Calculated properties

ScCu3In2O6 (space group P-3m1) / PET-MAD-S 1.6 (machine-learned potential) (remark: without LO-TO splitting) / highest zone-center phonon: 723 cm⁻¹
D03 Fe3Ga (space group Fm-3m), at a pressure of 4 GPa / hybrid DFT (HSE06) (remark: without LO-TO splitting) / highest zone-center phonon: 282 cm⁻¹
Hg2SeTe (space group I-42d), on the lattice of Cd2SeTe / DFT (r2SCAN) (remark: without LO-TO splitting) / highest zone-center phonon: 167 cm⁻¹
Ca1 O6 Rh2 (space group P-31m) / MACE-MPA-0 (machine-learned potential) (remark: without LO-TO splitting) / highest zone-center phonon: 572 cm⁻¹
Co2 N1 (space group Pnnm), +3.6% shear deformation between [010] and [100] / PET-OMat-S (machine-learned potential) (remark: without LO-TO splitting) / highest zone-center phonon: 687 cm⁻¹
scheelite-type GdVO4 / HSEsol (remark: without LO-TO splitting) / highest zone-center phonon: 889 cm⁻¹; vs measured: highest zone-centre phonon = 830 cm⁻¹ (Raman)
NiAl4Pb (space group P4/mmm) / DFT-PBEsol (remark: without LO-TO splitting) / highest zone-center phonon: 316 cm⁻¹
Cs4 S1 Se1 (space group P4/mmm) / DFT (r2SCAN) (remark: without LO-TO splitting) / highest zone-center phonon: 152 cm⁻¹
Cu3 O8 V2 (space group P-1) / CHGNet 0.3.0 (machine-learned potential) (remark: without LO-TO splitting) / highest zone-center phonon: 753 cm⁻¹
Br1 Ga1 S1 (space group C2/m) / vdW-DF-C09 (remark: without LO-TO splitting) / highest zone-center phonon: 357 cm⁻¹
Rb2Ag2HfS4 (space group C222) / HISS+SOC (remark: without LO-TO splitting) / highest zone-center phonon: 382 cm⁻¹
Ba1 In1 Pd1 Zn1 (space group R3m) / DFT (r2SCAN) (remark: without LO-TO splitting) / highest zone-center phonon: 178 cm⁻¹